DFT results

compound & symmetry & case & functional & remark & result & experiment \\
\hline
hexagonal SrPtCu & P-6m2 & - & PET-OMAD-S (machine-learned potential) & - & volume 21.7 Å³ per atom & - \\
cubic Sc3FeO & Pm-3m & under biaxial strain of -1.5% in the (111) plane & SOGGA11 & - & volume 16.5 Å³ per atom & - \\
Zr2Ni2GeSi & P4mm & - & MACE-MPA-0 (machine-learned potential) & without LO-TO splitting & highest Γ-point phonon frequency 334 cm⁻¹ & - \\
rhombohedral ScIn2AlN4 & R-3m & under biaxial strain of +2.4% in the (0001) plane & DFT-LDA & - & total energy per atom referenced to zero strain 17.74 meV per atom; mean in-plane normal stress in the tension-positive convention 10.66 GPa & - \\
27R-SiC & - & - & optB86b-vdW & - & calculated smallest valence-to-conduction band gap at the same k-point 3.223 eV & SiC (3C, F-43m): smallest direct gap = 5.8 eV (X5v-X1c critical point transition, assigned with band calculation, reflectivity) \\
rock-salt CaO & - & [110] axis strained uniaxially by +0.8% & r²SCAN & - & min. optical phonon freq. at Γ (imag. as negative) 275.9 cm⁻¹; relative permittivity ε_r (electronic contribution, averaged over directions) 3.521; long-wavelength refractive index n_∞ averaged over polarisation directions 1.876 & unstrained CaO (cubic, Fm-3m): refractive index = 1.837 (293 K); unstrained CaO (rock-salt, Fm-3m): electronic permittivity = 3.3 \\
epsilon-Au3In & - & [001] axis strained uniaxially by -1% & r²SCAN & doubtful: the k-mesh, or the interpolation on it, may be too coarse & cell length a 4.707 angstrom; c 5.159 angstrom & Au3In (Pmmn): a = 4.746, b = 5.864, c = 5.168 Å (X-ray diffraction, on the paper's own axes) \\
tetragonal Y2RhSi2 & P4/mbm & - & PET-OMAD-S (machine-learned potential) & doubtful: the cell is unstable against strain in DFT & C11 53.86 GPa; C12 206.6 GPa; C13 73.34 GPa; C33 187.0 GPa; C44 82.94 GPa & - \\
Zn2Ge2P2SbAs & P1 & +0.8% biaxial strain in the (001) plane & MACE-MPA-0+D3(BJ) (machine-learned potential) & without LO-TO splitting & highest Γ-point phonon frequency 349 cm⁻¹ & - \\
orthorhombic AgCuSn & Amm2 & - & r2SCAN+SOC & - & E_form 0.23 eV per atom & - \\
InAl3PSb3 & R3m & -1% uniaxial strain along [11-20] & PET-OMAD-S+D3(BJ) (machine-learned potential) & - & min. optical phonon freq. at Γ (imag. as negative) 36.86 cm⁻¹ & - \\
orthorhombic SrCaPd2O6 & Amm2 & - & DFT-LDA & - & volume 11.2 Å³ per atom & - \\
triclinic Y2In2SeS5 & P1 & - & r²SCAN & - & frequency of the highest optical mode at Γ in the computed cell 321.6 cm⁻¹; alloy formation enthalpy from the R3c parent compounds YInSe3 and YInS3 3.533 meV per atom & - \\
tetragonal LaPt5P & P4/mmm & - & HSE & - & min. optical phonon freq. at Γ (imag. as negative) 54.49 cm⁻¹ & - \\
rhombohedral Sc2InAlN4 & R-3m & under biaxial strain of +1.5% in the (0001) plane & r2SCAN+rVV10 & - & calculated band gap 1.76 eV & - \\
tetragonal Zr2NbC3 & I4/mmm & - & r²SCAN & - & ρ × λ parallel to the c axis 12.48 10⁻¹⁶ Ω m² & - \\
TiTe2 & Fd-3m & - & GGA-PBEsol & - & D(E) averaged from about 0.4 eV below to about 0.4 eV above E_F 0.523 states/eV per atom & - \\
rhombohedral CdY2SiO6 & R-3 & fixed CdLa2SiO6 cell & SevenNet-l3i5 (machine-learned potential) & - & min. optical phonon freq. at Γ (imag. as negative) 106.8 cm⁻¹ & - \\
MgCd3S4 & P-4m2 & - & PBE0 & - & calculated smallest valence-to-conduction band gap at the same k-point 3.266 eV & - \\
monoclinic Hf2SnSe4Te2 & C2/m & - & HSE06+D3(BJ) & - & D(E) averaged from about 0.4 eV below to about 0.4 eV above E_F 0.210 states/eV per atom & - \\
BaMgIn2 & Fm-3m & - & PET-OMAD-S (machine-learned potential) & without LO-TO splitting & highest Γ-point phonon frequency 138 cm⁻¹ & - \\
tetragonal SrSiN2 & I-42d & - & PET-OMat-S+D3(BJ) (machine-learned potential) & - & G_VRH 74.57 GPa; Young's modulus (Voigt–Reuss–Hill average) 189.4 GPa; C11 306.3 GPa; C12 61.56 GPa; C13 105.2 GPa; C33 142.0 GPa & - \\
Hg2ZnSeTe2 & Imm2 & -1.2% uniaxial strain along [100] & DFT-LDA & - & total energy per atom referenced to zero strain 0.690 meV per atom; uniaxial stress (tension positive) -0.600 GPa & - \\
rhombohedral ordered Sc0.6Al0.4N & R-3m & - & r2SCAN0 & - & calculated band gap 2.54 eV & - \\